Computed values

formula  symmetry  case  functional  result  measured
CdMg$_7$S$_6$Se$_2$  P3m1  +3% biaxial strain in the (0001) plane  HSE06  computed minimum direct band gap 3.384 eV; hole effective mass m$_h$* harmonically averaged over directions 0.765 m0; ΔE vs. the undeformed cell 13.11 meV/atom; mean in-plane stress (negative in compression) 2.908 GPa  -
copper germanium selenide (Cu$_2$GeSe$_3$)  Cc  +1.2% shear strain between [100] and [010]  HSE06  computed minimum direct band gap 0.498 eV  unstrained Cu2GeSe3 (Cc): band gap = 0.81 eV (300 K, optical absorption edge)
kesterite CdCu$_2$GeSe$_4$  -  -  r²SCAN  computed minimum direct band gap 0.155 eV  CdCu2GeSe4 (tetragonal stannite, I-42m): band gap = 1.2 eV (single crystal, 300 K, optical absorption)
lutetium niobate (LuNbO$_4$)  I4$_1$/a  on the lattice of LuBiO4  BLYP  computed minimum direct band gap 3.787 eV  -
K$_4$F$_3$Br  Pmmm  -  HSE06  computed minimum direct band gap 5.831 eV  -
zirconium germanate (ZrGeO$_4$)  R$\bar{3}$m  -  PBEsol  computed minimum direct band gap 2.119 eV  -
La3AsOS2  C2/m  -  MS1  computed minimum direct band gap 0.669 eV  -
RbVBr$_6$  F$\bar{4}$3m  +3% uniaxial strain along [001]  HSE06  computed minimum direct band gap 1.301 eV  -
C$_{18}$H$_{12}$P$_4$  P$\bar{1}$  -  r²SCAN  computed minimum direct band gap 1.108 eV  -
C$_4$H$_{10}$N$_2$S$_4$  P2$_1$/c  at 2 GPa  LDA  computed minimum direct band gap 0.413 eV  -
KCO$_2$H  Cmcm  -  HSE06  computed minimum direct band gap 6.197 eV  -
AlInSe$_3$  R3m  -  HSE06+D3(BJ)  computed minimum direct band gap 2.126 eV  -
HfTi$_2$S$_6$  C2/m  -  r²SCAN  computed minimum direct band gap 0.569 eV  -
Li$_2$Nb$_2$Se$_3$S  P3m1  -  r²SCAN  computed minimum direct band gap 1.182 eV  -
PbTiAs$_2$O$_8$  C2/m  +4.5% biaxial strain in the (010) plane, other dimensions held  HSE06  computed minimum direct band gap 4.226 eV; ΔE vs. the undeformed cell 19.16 meV/atom; mean in-plane stress (negative in compression) 4.771 GPa  -
CsKZn2P2  P-3m1  -  PBEsol  computed minimum direct band gap 0.801 eV  -
ZrS$_2$O$_8$  C2/m  -  HSE06  computed minimum direct band gap 5.262 eV; optical transition energy (median) 12.69 eV  -
carbon disulfide (CS$_2$)  P4$_2$/mnm  at 2 GPa  mBJ  computed minimum direct band gap 3.068 eV  -
Cu$_2$Al$_2$SeTe$_3$  C2  -  PBEsol  computed minimum direct band gap 0.941 eV  -
ScPb2TaO6  P4/mbm  -2% uniaxial strain along [100]  HSE06  computed minimum direct band gap 2.877 eV; ΔE vs. the undeformed cell 4.073 meV/atom; σ (uniaxial, tension positive) -4.697 GPa  -
TlPbBr$_3$  Pnma  -  SCAN+rVV10  computed minimum direct band gap 3.058 eV  -
SiO2  Imma  -  HSE06  computed minimum direct band gap 4.056 eV  SiO2 (P42/mnm): optical gap = 8.75 eV (single crystal, 290 K, optical absorption threshold)
Cs$_5$AuO$_2$Te  P4/mmm  -  ωB97X  computed minimum direct band gap 6.254 eV; optical transition energy (median) 11.92 eV  -
InSbSe$_3$  Cc  -  HSEsol  computed minimum direct band gap 1.567 eV  InSbSe3 (Pnma): band gap = 0.92 eV (optical measurement)